Formula; Space group; System; experiment; Method; Remark; Result
PtFe₁₅; No. 221; +1% uniaxial deformation along [001], cell otherwise fixed; -; r2SCAN meta-GGA; -; magnetization M 2.5 μ_B/atom
ZrTiCo₂; No. 225; -; -; N12; -; lowest q = 0 optical phonon frequency ν_opt (minus sign if imaginary) 137.7 cm⁻¹
PbTa7O9; P4/mmm; -; -; r2SCAN meta-GGA; -; "elastic tensor component C33 381.5 GPa; elastic tensor component C44 91.08 GPa; Voigt-Reuss-Hill Poisson ratio ν_VRH 0.268; longitudinal sound velocity v_l (polycrystalline) 5.729 km s⁻¹; v_t (polycrystal) 3.226 km s⁻¹; θ_D from elastic constants 458.0 K"
NdSb2O4Cl; P4/mmm; -; -; N12; -; magnetization M 0.4 μ_B/atom
Pt₃Rh₃Al₂; No. 47; -; -; r2SCAN+rVV10; doubtful: it includes the strain energy of another functional's geometry; formation energy from the elements -0.6 eV atom⁻¹
Cu2ZnSi2; C2/m; +2% biaxial strain in the (001) plane, other dimensions held; -; DFT-LDA; -; N(E) within ~0.2 eV of E_F 0.315 states/eV per atom
Ba₂CdSeO₆; No. 225; -; -; MACE-MPA-0 (machine-learned potential); -; average volume per atom 14 Å³/atom
D019 MoCo3; P63/mmc; -1% uniaxial strain along [1-100]; -; EAM (force field); -; "elastic strain energy -45.28 meV atom⁻¹; uniaxial stress σ (positive in tension) 7.074 GPa"
Fe₂CuPdTe₈; No. 12; -; -; PBEsol+SOC; -; "N(E) within ~0.4 eV of E_F 0.710 states/eV per atom; largest atomic spin magnetic moment 0.518 μB; magnitude of the largest atomic orbital magnetic moment 0.060 μB"
rock-salt InAs; Fm-3m; at 1 GPa; InAs (F-43m) at ambient pressure: shear modulus = 28 GPa, Young's modulus = 76 GPa (polycrystal); DFT-LDA; -; "N(E) within ~0.2 eV of E_F 0.532 states/eV per atom; mean Fermi speed 8.966 10⁵ m/s; G_VRH 33.46 GPa; Hill-averaged Young's modulus 88.52 GPa; elastic tensor component C11 173.9 GPa; elastic tensor component C12 38.02 GPa"
Hf₄NiSb; No. 124; -; -; SevenNet-0 (machine-learned potential); -; lowest q = 0 optical phonon frequency ν_opt (minus sign if imaginary) 47.83 cm⁻¹
MoRuCo; No. 194; keeping the TaRuCo lattice; -; r2SCAN-L; -; largest atomic spin magnetic moment 0.005 μB
MgSc₂SnN₄; No. 25; -; -; TM; -; average volume per atom 13 Å³/atom
Rh₃P₂; No. 115; -; -; HSE06 hybrid DFT; -; computed band gap 0.0 eV
Fe₇Pt; No. 139; -; -; DFT (PBEsol); -; "elastic tensor component C44 123.4 GPa; Voigt-Reuss-Hill Poisson ratio ν_VRH 0.302; longitudinal sound velocity v_l (polycrystalline) 5.517 km s⁻¹; v_t (polycrystal) 2.936 km s⁻¹; θ_D from elastic constants 428.9 K"
MnRh₂Ga; No. 225; moments aligned ↑↑↓↓; -; r2SCAN meta-GGA; -; "largest atomic spin magnetic moment 3.943 μB; E − E(FM start) 51.01 meV per Mn atom"
FeCo₃Ag; No. 63; -; -; DFT (PBEsol); without LO-TO splitting; ω_max(Γ) 278 cm⁻¹
BaSr₃O₃; No. 44; +0.5% equibiaxial strain in (001); -; PBEsol+D3(BJ); doubtful: the gap is so narrow that the bands may be inverted; average electron effective mass 0.24 m0
ThCr2Si2-type BaRh₂As₂; -; +2% [001] uniaxial strain; -; WC; -; average volume per atom 21 Å³/atom
Al8Te3Se; Amm2; -; -; HSE06 hybrid DFT; -; N(E) within ~0.4 eV of E_F 0.264 states/eV per atom
Ca₃Ni₈In; No. 160; at 5 gigapascals; -; SG4; -; N(E) within ~0.4 eV of E_F 0.825 states/eV per atom
Mo2TaSe2Te4; P3m1; on the lattice of Mo2VSe2Te4; -; SCAN+rVV10; -; N(E) within ~0.2 eV of E_F 0.475 states/eV per atom
CaCdO₂; No. 129; -; Cd0.5Ca0.5O (alloy, Fm-3m): optical gap = 2.83 eV; PBEsol+SOC; -; computed smallest valence-to-conduction band gap at the same k-point 1.592 eV
SnReS₄; No. 12; at 6 gigapascals; -; rSCAN; -; magnetization M 0.0 μ_B/atom